formula, symmetry, system, measured, theory, remark, result
CoP, Pnma, -, "a = 5.6 Å (oP8, on the paper's own axes)", r2SCANh, -, a 5.010 Å; lattice parameter b 3.229 Å; lattice parameter c 5.509 Å
anti-CdI2-type tantalum hemicarbide, -, -, "volume 13.77 Å³/atom (293 K, diffraction)", vdW-DF3-opt2, -, atomic volume 13.8 Å^3/atom
H4B2O4 (tetrahydroxydiboron), P21/c, -, -, PBE0, -, calculated minimum direct energy gap 7.19 eV
TiOCl (titanium(III) oxychloride), Pmmn, -, -, optB88-vdW, -, total magnetic moment per atom 0.00 Bohr magnetons per atom
Na2SiO3 (sodium metasilicate), Cmc21, -, formation enthalpy -363 kcal/mol (298 K), vdW-DF2, -, formation energy -2.58 eV/atom
skutterudite CeRu4P12, -, -, -, LDA, -, atomic volume 14.9 Å^3/atom
pyrophanite (manganese titanate), -, -, "highest zone-centre phonon 684 cm⁻¹ (ilmenite, ceramic, 300 K, Raman spectroscopy)", PBE+D3, D3 may have made this false; without LO-TO splitting, highest-frequency Γ mode without LO–TO splitting 632 cm^-1
Ba2BiInSe5, Cmc21, -, "volume 30.29 Å³/atom (293 K, diffraction)", PBE, -, atomic volume 31.5 Å^3/atom
gamma-copper(I) bromide, F-43m, -, "zone-centre TO phonon 121 cm⁻¹ (zinc blende, 190 K, Raman)", optB86b-vdW, -, TO phonon frequency at Γ 132 cm^-1
MnP-type NiSi, Pnma, -, NiSi (Pnma): Young's modulus 132 GPa (average in polycrystalline thin film), AM05, -, G_iso 84.8 GPa; isotropic Young's modulus 221 GPa; Poisson's ratio (polycrystalline average) 0.303; elastic stiffness coefficient c11 295 GPa; elastic stiffness coefficient c12 188 GPa; elastic stiffness coefficient c13 101 GPa
Ge3 Na1 P3, Pmc21, -, -, LAK, -, formation energy -0.22 eV/atom
Mn3 O8 Ta2, I41/a, -, -, AM05, in its own antiferromagnetic order, total magnetic moment per atom 0.00 Bohr magnetons per atom
A15 Nb3Ir, -, -, -, r2SCAN0, -, total magnetic moment per atom 0.03 Bohr magnetons per atom
Y3Ga5O12, Ia-3d, -, "shear modulus 92 GPa (garnet, single crystal, average from measured elastic constants, Brillouin scattering), Young's modulus 235 GPa (garnet, single crystal, average from measured elastic constants, Brillouin scattering), Poisson's ratio 0.28 (garnet, single crystal, average from measured elastic constants, Brillouin scattering), C11 290.3 GPa (garnet, single crystal, 300 K), C12 116 GPa (single crystal)", vdW-DF3-opt2, -, G_iso 83.5 GPa; isotropic Young's modulus 214 GPa; Poisson's ratio (polycrystalline average) 0.283; elastic stiffness coefficient c11 268 GPa; elastic stiffness coefficient c12 113 GPa; elastic stiffness coefficient c13 113 GPa
orthorhombic CaZrO3, Pnma, -, Young's modulus 180 GPa (ceramic), revPBE, -, G_iso 84.5 GPa; isotropic Young's modulus 212 GPa; Poisson's ratio (polycrystalline average) 0.252; elastic stiffness coefficient c11 271 GPa; elastic stiffness coefficient c12 78.5 GPa; elastic stiffness coefficient c13 98.2 GPa
Ta2NiS5 (tantalum nickel sulfide), Cmcm, r2SCAN+rVV10 optimized structure, "band gap 0.3 eV (single crystal, 15 K, electronic Raman scattering)", HSE06 with spin-orbit coupling, -, calculated minimum direct energy gap 0.44 eV